Calculated properties

According to DFT-PBE, TaVN₂ (space group P6̄m2) has a volume of 9.9 Å³/atom.
At the DFT-PBEsol level, Ge₂SiN₄ (space group Cc) (ε_[010] = -2%, uniaxial) shows a volume of 10.6 Å³/atom.
In experiments on ZnTe (P63mc), the volume is 27.59 Å³/atom (diffraction). According to CHGNet 0.3.0 (machine-learned potential), wurtzite ZnTe (space group P63mc) has a volume of 29.6 Å³/atom.
According to DFT (r2SCAN), InAl₂As₂Sb (space group P3m1) has a volume of 26.7 Å³/atom.
At the DFT-PBEsol level, NaLiFe₂P₂ (space group P4mm) ((001) in-plane biaxial strain of -0.5%) shows a volume of 14.7 Å³/atom.
Measurements on InSb (F-43m) find a volume of 34.12 Å³/atom (diffraction). At the DFT (LDA) level, NaCl-type InSb shows a volume of 27.0 Å³/atom.
At the DFT (r2SCAN) level, B20 CoSi (space group P213) (at 4 GPa) shows a volume of 10.4 Å³/atom.
At the DFT-PBEsol level, Ca₆As₂Cl₃Br₃ (space group P4mm) shows a volume of 27.6 Å³/atom.
In the lab, In (I4/mmm) shows a volume of 25.49 Å³/atom (diffraction). According to CHGNet 0.3.0 (machine-learned potential), In (space group Im3̄m) has a volume of 28.1 Å³/atom.
Experiment gives unstrained TaVO5 (Pnma) a volume of 16.19 Å³/atom (diffraction). According to PET-MAD-S 1.6 (machine-learned potential), TaVO₅ (space group P2/m) ((001) in-plane biaxial strain of +2%) (remark: doubtful: it relaxed to a cell whose proportions differ from the given one's by over 8%) has a volume of 16.1 Å³/atom.
According to GFN1-xTB (tight binding), Ga₆AlP₂As₅ (space group Cm) (ε_[100] = -1%, uniaxial) has a volume of 23.2 Å³/atom.
At the DFT-PBE level, rock-salt YBi (space group Fm3̄m) shows a volume of 31.7 Å³/atom.